Formula & Space group & Case & Theory & Result & experiment \\
\hline
FeRh2Se4 & C2/m & - & r2SCAN & mean atomic volume 19 Å³ per atom & - \\
RbAg2AsS4 & I222 & - & r2SCAN+rVV10 & ΔE_f -0.5 eV atom⁻¹ & - \\
ScSbS3 & No. 11 & - & HSE06+D3 & calculated direct band gap 1.53 eV; crystal density 3.96 g/cm³; ΔE vs. competing phases 50 meV atom⁻¹ & - \\
Al5C3N & P63/mmc & - & Boltzmann equation in the hybrid HSE06 & fractional contribution of the wave-like channel to κ_ph at T = 300 K (BTE, HSE06 force constants) 3.77 %; max/min LTC anisotropy at 300 K (DFT-HSE06 + BTE) 1.11; HSE06-BTE phonon thermal conductivity at 300 K, minimised over all directions 16.31 W/(m K); mean relative phonon linewidth at 300 K (BTE, HSE06) 1.96 %; average κ_L at 300 K (HSE06, BTE) 17.49 W/(m K); directionally averaged HSE06 κ_L at 300 K with 50 nm grains 9.8 W/(m K) & - \\
GeSiO4 & No. 82 & - & r2SCAN & ΔE_f -2.4 eV atom⁻¹ & - \\
CdSmCsS3 & No. 63 & - & r2SCAN & mean atomic volume 30 Å³ per atom & - \\
Tl2Ba & No. 194 & - & r2SCAN, with independent particles & Im(ñ) of the film at 365 nm 2.91; 365 nm refractive index (RI) of the film 1.70 & - \\
LaCrOS2 & Pnma & - & r2SCAN & mean atomic volume 18 Å³ per atom & volume 17.41 Å³/atom (diffraction) \\
SiTe & No. 62 & - & r2SCAN+D4 & ΔE_f 0.3 eV atom⁻¹ & - \\
Hf4C3Sb & No. 194 & - & r2SCAN & ΔE_f -1.0 eV atom⁻¹ & - \\
CaCoTiAs3O12 & No. 161 & - & r2SCAN+U & ΔE_f -2.0 eV atom⁻¹ & - \\
GaFe & No. 221 & no spin & r2SCAN & ΔE_f 0.2 eV atom⁻¹ & - \\